Simulation summary

At the WC level, CrCl2 (Pnn2) shows a highest spin moment of any atom of 3.261 μ_B. Experiment gives CrCl2 (Pnnm) an ordered moment of 3.68 μB (for Cr, 4.2 K). At the GGA-PBE level, rhombohedral Al2CaHfO6 (R32) (P = 2.5 GPa) shows a volume per atom of 10 Å³ per atom. According to r²SCAN, trigonal calcium nitride fluoride (Ca2NF) (P-3m1) has a volume per atom of 16 Å³ per atom. At the LDA level, full-Heusler Li2NaSb (Fm-3m) shows a volume per atom of 18 Å³ per atom. At the CHGNet 0.3.0 (machine-learned potential) level, InPNi2O6 (R3) shows a lowest zone-centre optic mode frequency (negative when imaginary) of 116.9 cm-1. According to PBE+D3(BJ), Cu2ZnSnS4 (I-4) (-1% biaxial strain in the (001) plane) has an elastic strain energy of 0.865 meV/atom and a mean in-plane stress σ∥ (positive = tensile) of -0.720 GPa. At the PET-OMat-S (machine-learned potential) level, tetragonal HfMoS5 (I4mm) shows a ΔEf of -0.5 eV per atom. According to PET-OMAD-S (machine-learned potential), orthorhombic N6Ta3VW2 (Pmm2) (-1.5% biaxial strain parallel to (001)) has a volume per atom of 10 Å³ per atom. According to GGA-PBEsol, tetragonal Co7Pd6Pt (P4/mmm) (P = 16 GPa) has a lattice parameter a of 2.580 Å, a length of lattice vector c of 25.09 Å, a crystal density of 12.39 g cm⁻³, a nearest-neighbor distance averaged over all atoms of 2.555 Å, a minimum first-shell coordination distance d_min of Co of 2.551 Å and a distance from cobalt to the furthest atom in its first coordination sphere of 2.580 Å. According to GGA-PBEsol, trigonal PbSi11 (P3m1) has a volume per atom of 21 Å³ per atom. According to PBE+D2, GeMo2SnTe6 (R3) has a magnetic moment of 0.4 μB per atom. At the LDA level, a nanosheet of SeSn2Te shows a calculated Eg of 0.4 eV. At the GGA-PBE level, orthorhombic dicobalt carbide (Co2C) (Pnnm) (+3.6% biaxial strain parallel to (001)) shows a volume per atom of 9 Å³ per atom. In the lab, unstrained Co2C (Pnnm) shows a volume of 9.38 Å³/atom (diffraction). According to GGA-PBEsol, cubic calcium hexaboride (CaB6) (Pm-3m) (remark: without LO-TO splitting) has a highest phonon wavenumber at q = 0 (without LO–TO splitting) of 1286 cm-1. Experiment gives CaB6 (Pm-3m) a highest zone-centre phonon of 1279 cm⁻¹ (powder, Raman at ambient pressure). At the PET-OMAD-S+D3(BJ) (machine-learned potential) level, gahnite (zinc aluminate) (-2.4% biaxial strain parallel to (001), zero out-of-plane strain) shows an elastic strain energy of 16.05 meV/atom and a mean in-plane stress σ∥ (positive = tensile) of -12.13 GPa. According to MACE-MPA-0 (machine-learned potential), trigonal CdS2Zn (P3m1) (lattice parameters set to CdZnSe2 values) has a lowest zone-centre optic mode frequency (negative when imaginary) of 54.60 cm-1. According to MACE-MPA-0 (machine-learned potential), tetragonal HfO6Pb2Ti (P4mm) (-1.6% biaxial strain parallel to (110)) has an elastic strain energy of 4.481 meV/atom and a mean in-plane stress σ∥ (positive = tensile) of -3.373 GPa. According to PBE0, YRh3C (Pm-3m) (-1.5% uniaxial strain along [111]) has a calculated Eg of 0.0 eV. At the GGA-PBEsol level, BaCaTi2O6 (P4/mmm) (P4/mmm order with 33% unlike pairs) shows an energy relative to the Fm-3m ordering of -15.20 meV/atom. According to GW (G₀W₀@PBE), CaC2-type barium peroxide has a calculated Eg of 3.9 eV. At the GGA-PBE level, Li2TaNbO6 (P4/m) shows a lattice parameter a of 5.419 Å, a length of lattice vector c of 3.941 Å, a crystal density of 5.506 g cm⁻³ and a nearest-neighbor distance averaged over all atoms of 2.065 Å. According to GGA-PBE, trigonal C4Si3Zr (P3m1) has an electron effective mass m* of 0.24 m₀. At the MACE-MPA-0 (machine-learned potential) level, β-chromium(III) phosphate (+3% biaxial strain parallel to (001)) (remark: not the ground state) shows an elastic strain energy of 16.66 meV/atom and a mean in-plane stress σ∥ (positive = tensile) of 7.971 GPa. At the PET-MAD-S 1.6 (machine-learned potential) level, trigonal S2Se2SnW (P3m1) (remark: doubtful: it includes the strain energy of another functional's geometry) shows a ΔEf of -0.4 eV per atom.